Computed values

α-GeTe, +0.8% biaxial strain in the (0001) plane / GGA-PBE / atomic volume: 28.1 Å3/atom; vs expt.: unstrained GeTe (Fm-3m): volume = 26.81 Å³/atom (diffraction)
C40 CrSi2 (P6_222) / PET-OMat-S+D3(BJ) (machine-learned potential) / atomic volume: 11.5 Å3/atom; vs expt.: volume = 12.02 Å³/atom (diffraction)
CdS (P6_3mc) / PET-OMat-S (machine-learned potential) / atomic volume: 26.2 Å3/atom; vs expt.: CdS (F-43m): volume = 24.81 Å³/atom (diffraction)
Al4Ni3Co (P4/mmm) / PET-OMat-S (machine-learned potential) / atomic volume: 11.9 Å3/atom
WSTe (R3m) / optB88-vdW / atomic volume: 22.1 Å3/atom
BaInP (I41md), at 4.5 GPa / LDA / atomic volume: 26.0 Å3/atom
SrCeO3 (P3m1) / MACE-MPA-0 (machine-learned potential) / atomic volume: 15.7 Å3/atom
AlGa2In3N6 (Cm) / SevenNet-0 (machine-learned potential) / atomic volume: 13.6 Å3/atom
Al4SeS3 (Pm) / SevenNet-l3i5 (machine-learned potential) (remark: doubtful: it relaxed to a cell whose proportions differ from the given one's by over 8%) / atomic volume: 24.2 Å3/atom
Sn2GeSiO8 (Cmm2), -4.5% uniaxial strain along [001] / SevenNet-0 (machine-learned potential) / atomic volume: 10.5 Å3/atom
Cd2AsI (R-3m) / PET-OMat-S (machine-learned potential) / atomic volume: 28.0 Å3/atom
L12 Ni3Si, at 5 GPa / r²SCAN / atomic volume: 10.2 Å3/atom
MnS (R-3m), -1.5% biaxial strain in the (0001) plane / PET-OMat-S (machine-learned potential) / atomic volume: 15.1 Å3/atom; vs expt.: unstrained MnS (F-43m): volume = 21.95 Å³/atom (diffraction)
GeSi2C2Sn (P3m1), +1.2% biaxial strain in the (0001) plane / PET-MAD-S 1.6 (machine-learned potential) / atomic volume: 15.7 Å3/atom
T2-Mo5B2Si, at 10 GPa / r²SCAN / atomic volume: 12.2 Å3/atom; vs expt.: Mo5B2Si (I4/mcm) at ambient pressure: volume = 12.47 Å³/atom (diffraction)
Ni2Pt2SiGe3 (Pm), +1% uniaxial strain along [001] / GGA-PBE / atomic volume: 15.2 Å3/atom
kesterite-type SnZnCu2Se4, -2% uniaxial strain along [110] / GGA-PBEsol / atomic volume: 22.5 Å3/atom; vs expt.: unstrained SnZnCu2Se4 (I-42m): volume = 22.93 Å³/atom (diffraction)
La2In2N3F3 (Pm) / GGA-PBEsol / atomic volume: 15.9 Å3/atom
HgPbSSe (P4/mmm) / PET-OMat-S (machine-learned potential) / atomic volume: 25.9 Å3/atom
TiZrO4 (P2_12_12), -1% biaxial strain in the (010) plane / PET-OMat-S (machine-learned potential) / atomic volume: 11.5 Å3/atom
MgBi2TiO6 (R-3), -1.5% biaxial strain in the (0001) plane / SevenNet-0+D3(BJ) (machine-learned potential) / atomic volume: 12.1 Å3/atom
Zr2CS2 (I4/mmm) / r2SCAN+D3(BJ) / atomic volume: 20.7 Å3/atom
6H-SiC (P6_3mc), started as P63mc (form 2) / PET-OMat-S (machine-learned potential) / atomic volume: 10.5 Å3/atom; vs expt.: volume = 10.36 Å³/atom (6-layer polytype, diffraction)
YCl (Pm-3m) / r2SCAN+rVV10 / atomic volume: 20.3 Å3/atom
Ge3Si (Cm) / GGA-PBE / atomic volume: 22.9 Å3/atom
zinc-blende SnC / GGA-PBEsol / atomic volume: 15.9 Å3/atom
AlGa5P6 (P3m1), -0.5% uniaxial strain along [1-100] / GFN1-xTB (tight binding) / atomic volume: 22.3 Å3/atom
In2PtLi (Fm-3m) / LDA / atomic volume: 16.8 Å3/atom
Y2Mg3Ag5 (Amm2) / optB88-vdW / atomic volume: 22.1 Å3/atom
AuInO (P-42m) / SevenNet-l3i5 (machine-learned potential) / atomic volume: 19.7 Å3/atom
ZnLaPO (P4/nmm) / SevenNet-0+D3(BJ) (machine-learned potential) / atomic volume: 17.5 Å3/atom
ZnHgSeTe (Pmm2), +1% biaxial strain in the (100) plane / Stillinger-Weber (force field) / atomic volume: 28.2 Å3/atom